Crystal; Symmetry; Case; observed; Theory; Remark; Calculated band gap [eV]
Ruddlesden-Popper Ti2Ca3O7; -; -0.75% isotropic strain within the (001) plane; unstrained Ti2Ca3O7 (Cmc21): band gap = 3.94 eV (single crystal, 300 K, optical absorption); HSE; -; 4.03
Sn2Mg2SbPAs2; P1, #1; -; -; r2SCANh; -; 1.34
PtSi2O4; P21/c, #14; -3% uniaxial strain parallel to [100]; -; LAK; -; 1.32
gamma-Ni3Mo; -; +2.4% biaxial strain parallel to (001), zero out-of-plane strain; -; HSE; -; 0.00
RuVLiSi; F-43m, #216; -; -; r2SCAN0; -; 1.87
cesium monouranate; I4/mmm, #139; +2.25% biaxial strain parallel to (001), zero out-of-plane strain; -; HSE; -; 3.66
Bi2LaO4Cl; P4/mmm, #123; +1% isotropic strain within the (001) plane; unstrained Bi2LaO4Cl (P21/c): band gap = 2.79 eV (powder, optical absorption edge); HSE; -; 2.09
GaSc3Y2N6; P4mm, #99; pressure: 5 GPa; -; DFT-LDA; doubtful: the gap is so narrow that the bands may be crossed or inverted; 0.11
NbLu3O7; Pnma, #62; -; NbLu3O7 (alloy, Fm-3m): band gap = 3.8 eV (absorption edge in optical transmission); HSE; -; 4.42
NbTaS2Te2; P3m1, #156; -; -; rev-vdW-DF2; -; 0.00
Zn4Au5Ge; P4/mmm, #123; -; -; WC; -; 0.00
H4MnO2Cl2; C2/m; -1.5% uniaxial strain along [001]; -; HSE; not the ground state; 4.99
Ir3Co3Cr2; Fmmm, #69; +2.25% uniaxial strain parallel to [100]; -; SOGGA; doubtful; 0.00
Zr4S5Se2Te; P3m1, #156; -; -; SCAN; -; 0.00
MgZnTe2; Pmn21; +2% uniaxial strain along [100]; -; DD-RSH-CAM; -; 2.79
Ni2Ce3B2N3; I4/mmm, #139; +0.5% isotropic strain within the (001) plane; -; r²SCAN; -; 0.00
mercury(I) bromide; I4/mmm, #139; lattice fixed to that of HgCl; -; HSEsol; -; 2.58
Al5Co2Ru3; R-3m, #166; pressure: 6 GPa; -; r²SCAN; -; 0.00
CoPO; P213; -; -; HSE; -; 2.92
Rb2Cu2TiS4; P42/mcm; +1% biaxial strain in the (001) plane; unstrained Rb2Cu2TiS4 (P42/mcm): optical gap = 2.19 eV (at an unstated temperature, from optical measurements); HSE; -; 2.73
PbZnCu2S2Se2; P1, #1; -; -; r²SCAN; -; 0.00
BaCaTi2O6; Pmm2; +1.2% biaxial strain in the (100) plane; -; HSE; -; 3.90
NiCo3Nb2Si6; R3m, #160; lattice fixed to that of V2Co3NiSi6; -; r²SCAN; -; 0.00
Ni2PdRuB2; Fmm2, #42; -2.4% isotropic strain within the (010) plane; -; r²SCAN; -; 0.00
VLuNO; P4/mmm, #123; +4.5% isotropic strain within the (001) plane; -; HSE; -; 2.13
Y2Sr2O2S3; C2/m, #12; -; -; HSE; -; 3.30
AlBiCu2Se4; I-42m, #121; lattice fixed to that of Cu2TlAlSe4; -; HSE; -; 0.81
W2Ti2HfN5; R3m, #160; -; -; HSE; -; 0.00
tungsten trisulphide; Pm-3m, #221; +1% uniaxial deformation along [111], cell otherwise fixed; -; DFT-LDA; -; 0.00
CaLi2GeSe4; I-42m, #121; -; -; HSE; -; 2.15
V2TiN; P4/nmm, #129; -; -; HSE; -; 0.00
Cd2MnPN4; Amm2; on the lattice of Zn2MnPN4; -; r²SCAN; -; 0.49